copper(II) metaarsenite (P42/mbc) by r2SCAN+U+rVV10, at 300 K with vibrations => V(300 K) from r2SCAN+U including phonons 14.58 Å³/atom; vs observed: volume = 14.69 Å³/atom (diffraction)
lithium orthovanadate (P-43m) by r2SCAN+U, at 300 K with vibrations => V(300 K) from r2SCAN+U including phonons 10.69 Å³/atom; vs observed: Li3VO4 (Pmn21): volume = 10.65 Å³/atom (diffraction)
chromium borate (Pnma) by r2SCAN+U, at 300 K with vibrations => V(300 K) from r2SCAN+U including phonons 9.04 Å³/atom; vs observed: CrBO3 (R-3c): volume = 8.59 Å³/atom (diffraction)
scheelite lutetium orthovanadate by r2SCAN+U, at 300 K with vibrations => V(300 K) from r2SCAN+U including phonons 11.42 Å³/atom; vs observed: LuVO4 (I41/amd): volume = 12.80 Å³/atom (298 K, diffraction)
Cu3Ge2Nb2O12 (Pn-3) by r2SCAN+U, at 300 K with vibrations => V(300 K) from r2SCAN+U including phonons 10.51 Å³/atom